Simulation summary

SrPtO3 (P63/mmc) was studied in HSE06, where its calculated Eg^dir equals 3.854 eV. Within r2SCAN, monoclinic La4Rh4AlIn (C2/m) is found to have a calculated band-gap energy of 0.00 eV. Within Stillinger-Weber (force field), rhombohedral HgCd3STe3 (R3m) is found to have a stiffness matrix element C44 of 19.27 GPa, a Poisson's ratio νH in the Hill approximation of 0.301, a longitudinal sound speed in the polycrystalline material of 3.451 km/s, a shear sound speed (polycrystalline) of 1.840 km/s and a Debye temperature from elastic constants of 193.9 K. hexagonal MnNi7 (P-6m2) was studied in LDA, where its heat of formation equals 0.01 eV per atom. tetragonal Rb2NaAuH6 (I4/mmm) was studied in PBEsol, where its volume equals 16.7 Å³ per atom. Within BLYP, tetragonal Ta5Mn4Ni (P4/mmm) is found to have a calculated band-gap energy of 0.00 eV. rhombohedral Mg3ZnSTe3 (R3m) was studied in r2SCAN, where its stiffness matrix element C13 equals 27.53 GPa, its stiffness matrix element C33 equals 73.97 GPa, its stiffness matrix element C44 equals 15.17 GPa, its Poisson's ratio νH in the Hill approximation equals 0.329, its longitudinal sound speed in the polycrystalline material equals 4.159 km/s and its shear sound speed (polycrystalline) equals 2.097 km/s. Within PBEsol, Ca4GeTe2S3 (C2) (-0.8% uniaxial strain along [100]) is found to have a volume of 25.5 Å³ per atom. Measurements on unstrained PtSn (P63/mmc) find a volume of 19.81 Å³/atom (diffraction). hexagonal PtSn (+0.75% biaxial strain in the (11-20) plane) was studied in r2SCAN, where its volume equals 20.5 Å³ per atom. Within MVS, hexagonal PF3 (P6_3) (at 2 GPa) (remark: doubtful) is found to have a directionally averaged hole effective mass (harmonic mean) of 8.922 m0. Within r2SCAN, trigonal V2IrNi2Si4 (P3m1) (-1% uniaxial strain along [0001]) is found to have an average DOS within approximately ±0.2 eV of the Fermi level of 0.412 states/eV per atom, a near-EF spin polarization of 10.91 % and a highest spin moment of any atom of 0.949 Bohr magnetons. Within PBEsol, orthorhombic Mn4FeNi3 (Pmmm) (+2% uniaxial strain along [010], other dimensions held) is found to have a mean nearest-neighbour (NN) spacing of 2.458 Å, a distance from nickel to the closest atom in its first coordination shell of 2.466 Å and a longest center-to-vertex distance in the Ni coordination polyhedron of 2.909 Å.